crystal	space group	system	functional	result	lab value
antiperovskite Fe3NiN	-	-	r²SCAN+rVV10	surface energy of the most stable facet and termination 1.25 J m⁻²; electron work function for the energetically most favorable surface orientation and termination 4.32 eV	-
MgSn2O5	#63	-	a search for surface states (r²SCAN)	calculated energy depth to which empty surface states extend into the bandgap 0.00 eV; calculated extent of occupied surface states into the band gap 0.06 eV; calculated portion of the bandgap spanned by surface states 0.06 eV	-
CaPb7Al16Te32	#97	-	HSEsol	D_calc 5.75 g cm⁻³; energy above the lowest-energy combination of other phases 6 meV/atom	-
Sc3Mg2Os	#65	-	r2SCAN	D_calc 4.97 g cm⁻³; energy above the lowest-energy combination of other phases -10 meV/atom; cohesive energy per atom 4.20 eV/atom; D(EF) 0.32 per eV per atom	-
Ca3MoO6	#14	-	r2SCAN	rigidity modulus 67 GPa; Young's modulus 172 GPa	-
Zr9TiIn2	#123	-	r2SCAN	bulk modulus B0 99 GPa	-
Y5S6	#12	-	r2SCAN	bulk modulus B0 78 GPa	-
Ba2Hf3O8	C2/m	-	r2SCAN	D_calc 7.31 g cm⁻³; energy above the lowest-energy combination of other phases 105 meV/atom; cohesive energy per atom 7.13 eV/atom	-
Tb2Pd5Ge2	#12	-	r2SCAN	bulk modulus B0 119 GPa	-
KAlTe2	#140	-	HSE06	formation energy -0.9 eV/atom	-
Cu2Mn(AsO4)2	P-1	-	r²SCAN+U	volume 12 A^3/atom	-
TlCa2Cl5	#63	-	HSE06	calculated smallest valence-to-conduction band separation at the same k-point 5.78 eV; calculated Eg (with SOC) 5.01 eV	-
Er2PdGa3	Cm	-	PBEsol	volume 19 A^3/atom	-
Rb3Ge4	#71	-	r2SCAN	rigidity modulus 10 GPa; Young's modulus 26 GPa	-
GdScO3	Pnma	-	r2SCAN	formation energy -3.8 eV/atom	-
Magnéli phase V6O11	-	-	r²SCAN+rVV10	calculated energy gap 0.0 eV	-
BaTa2O6	#162	-	r2SCAN	rigidity modulus 39 GPa; Young's modulus 104 GPa	-
tetragonal BiOBr	#129	-	r²SCAN+rVV10	calculated isolated monolayer bandgap 2.85 eV	-
Ca3MgSe4	#123	-	r²SCAN+rVV10	magnetic moment 0.0 μ_B/atom	-
Ba2PrSbO6	R-3	-	the Hubbard-I limit (on PBEsol, with multiplets scaled to measurement)	f-ion valence in the Hubbard-I approximation 3; Hubbard-I excitation energy for fⁿ → fⁿ⁺¹ + valence-band hole 5.7 eV	-
LaIn4	#74	-	r²SCAN+rVV10	rigidity modulus 27 GPa; Young's modulus 70 GPa	-
Rb2NaSmF6	#225	-	r2SCAN	D_calc 4.25 g cm⁻³; energy above the lowest-energy combination of other phases 38 meV/atom	-
KFeP	P4/nmm	-	r²SCAN+rVV10	formation energy -0.4 eV/atom	-
Ca2GeO4	Pnma	(100) surface	r2SCAN	E_surf 1.0 J m⁻²	-
BiS2	C2/m	-	r2SCAN	ion-clamped dielectric constant (r²SCAN) 11.97	-
MgHfO3	R3c	-	r²SCAN+rVV10	formation energy -3.5 eV/atom	-
Pt2MnSi(110) surface	#62	-	r2SCAN	work function φ 4.9 eV	-
Ti5CN4	R-3m	-	r²SCAN+rVV10	rigidity modulus 208 GPa; Young's modulus 506 GPa	Ti5CN4 (alloy, Fm-3m): Young's modulus 451 GPa (298 K, sound velocity)
BiNiSe(100) surface	#198	spin-paired calculation	RPBE	work function φ 4.2 eV	-
BiSb2Te4	R-3m	-	rev-vdW-DF2	magnetic moment 0.0 μ_B/atom	-
Sc3HgN	#221	-	r2SCAN	rigidity modulus 95 GPa; Young's modulus 225 GPa	-
LaY2Co	#62	-	r2SCAN	volume 27 A^3/atom	-